Simulation summary

PBEsol gives LuBiO4 in C2/c (remark: doubtful) an ε∞ (isotropic average) of 7.374 and an orientationally averaged refractive index in the long-wavelength limit of 2.716. optB86b-vdW predicts that HfScNb2 in No. 35 has a DOS near EF (about ±0.4 eV) of 1.526 states/eV per atom. r²SCAN gives Pb2CdSe3 in No. 71 an orientationally averaged effective hole mass (harmonic average) of 0.256 m_0. r²SCAN gives orthorhombic Cu2GeSe3 a volume per atom of 21.6 Å³/atom. Experimentally, Cu2GeSe3 (Cc) has a volume of 21.48 Å³/atom (293 K, diffraction). LDA predicts that Pt2Co in No. 139 has a DOS near EF (about ±0.4 eV) of 1.122 states/eV per atom, an electron spin polarization in an energy window around EF of -29.97 %, a maximum local spin moment of 1.891 μB, a MAE per atom (> 0 for easy axis) of -0.337 meV/atom, a Ku of -4.045 MJ/m³ and a mL (most magnetic element) of 0.036 μB. EAM (force field) gives Ti4Ni3Pt3 in Amm2 (1 + 1 superlattice) a θD^el of 260.7 K. r²SCAN predicts that MoWBC2 in No. 44 (3/3 SL) has a ρ of 11.20 g/cm^3, a nearest-neighbor distance averaged over all atoms of 1.881 angstrom, an a-axis lattice constant of 2.851 angstrom, a unit-cell edge length b of 3.261 angstrom and a lattice parameter c of 30.10 angstrom. PBEsol gives Rb2Al2BiAsH2 in No. 6 (1/1 SL) an E_f of -0.32 eV/atom. MS-B86bl predicts that an atomically thin sheet of Ni3GeTe2 has a vacuum work function of 4.21 eV. PET-OMat-S (machine-learned potential) gives V2Cr2GaSnC2 in No. 156 (1/1 SL) a θD^el of 487.7 K. PBEsol predicts that rock-salt TaC has a polycrystalline Poisson's ratio ν (Hill average) of 0.226, a longitudinal wave velocity of the polycrystalline aggregate of 6.690 km/s, a polycrystalline shear wave velocity of 3.980 km/s and a θD^el of 591.0 K. Experimentally, it has a Poisson's ratio of 0.24 (face centered cubic) and a Debye temperature of 590 K (rock salt, powder, calorimetric, specific heat). PBEsol gives BaSrCaIn2Sb4 in P21/m (2 + 2 superlattice) a DOS near EF (about ±0.4 eV) of 0.268 states/eV per atom.